Computed values

When (H3O)H3PO4(H2PO4) (P1) (no spin) is calculated with r2SCAN+rVV10, the average volume per atom is 10.0 Å^3/atom.
When Ge₂HgLa₂ (P4/mbm) is calculated with r2SCAN meta-GGA, the average volume per atom is 26.4 Å^3/atom.
When BMgNi₄ (P6/mmm) is calculated with r2SCAN meta-GGA, the average volume per atom is 11.4 Å^3/atom.
In the lab, ZnWO4 (P2/c) shows a volume of 11.03 Å³/atom (diffraction). We ran r2SCAN meta-GGA on zinc tungstate (ZnWO₄) (C2/m) and found that its average volume per atom is 12.8 Å^3/atom.
When Al₃B₂O₂₀P₅ (C2) is calculated with r2SCAN meta-GGA, the average volume per atom is 13.0 Å^3/atom.
Measurements on TiO (Fm-3m) find a volume of 9.11 Å³/atom (diffraction). We ran DFT (PBE) on rock-salt titanium monoxide and found that its average volume per atom is 9.8 Å^3/atom.
We ran HSE06 hybrid DFT on RbInH2 (Cmcm) and found that its average volume per atom is 24.2 Å^3/atom.
We ran r2SCAN meta-GGA on AsFeMg (Pnma) and found that its average volume per atom is 16.1 Å^3/atom.
As measured, HgS (P3121) has a volume of 23.55 Å³/atom (diffraction). We ran r2SCAN meta-GGA on α-HgS (P3121) and found that its average volume per atom is 25.4 Å^3/atom.
When K₂Mn₃S₄ (Ibam) is calculated with r2SCAN meta-GGA, the average volume per atom is 23.4 Å^3/atom.
We ran r2SCAN+rVV10 on Br₆Mg₂Th (P3m1) and found that its average volume per atom is 28.0 Å^3/atom.
We ran r2SCAN meta-GGA on Al₅Cr₃Hf₄ (P6̄m2) and found that its average volume per atom is 16.7 Å^3/atom.
When CrI₃K (Pnma) is calculated with DFT (PBE), the average volume per atom is 36.7 Å^3/atom.
When B₂S₂Se (P2₁/m) is calculated with r2SCAN+rVV10, the average volume per atom is 22.2 Å^3/atom.
When In₆Pd₂PtRh₂ (P4/mmm) is calculated with DFT (PBE), the average volume per atom is 18.9 Å^3/atom.
When AgMoCl6 (C2) is calculated with r2SCAN+U+rVV10, the average volume per atom is 25.6 Å^3/atom.
In experiments on Cl6Rb2W (Fm-3m), the volume is 27.42 Å³/atom (293 K, diffraction). When Cl₆Rb₂W (I4/mmm) is calculated with HSEsol, the average volume per atom is 27.7 Å^3/atom.
When AuBrCl₂Cs (P4/mmm) is calculated with r2SCAN+rVV10, the average volume per atom is 30.6 Å^3/atom.
We ran r2SCAN meta-GGA on LaO₆Pt₃ (Cmmm) and found that its average volume per atom is 13.0 Å^3/atom.
When Ta5ReRu4 (R-3m) is calculated with DFT (PBE), the average volume per atom is 16.1 Å^3/atom.
Experiment gives DyNiSb (F-43m) a volume of 20.92 Å³/atom (diffraction). When half-Heusler DyNiSb is calculated with DFT (PBE), the average volume per atom is 21.4 Å^3/atom.
When CuEuP (I4₁md) is calculated with r2SCAN meta-GGA, the average volume per atom is 19.3 Å^3/atom.
When LuPb₂S₄Tl (Cmmm) is calculated with r2SCAN+rVV10, the average volume per atom is 25.5 Å^3/atom.
We ran r2SCAN meta-GGA on Ga₂Hg₂Sm (I4/mmm) and found that its average volume per atom is 21.6 Å^3/atom.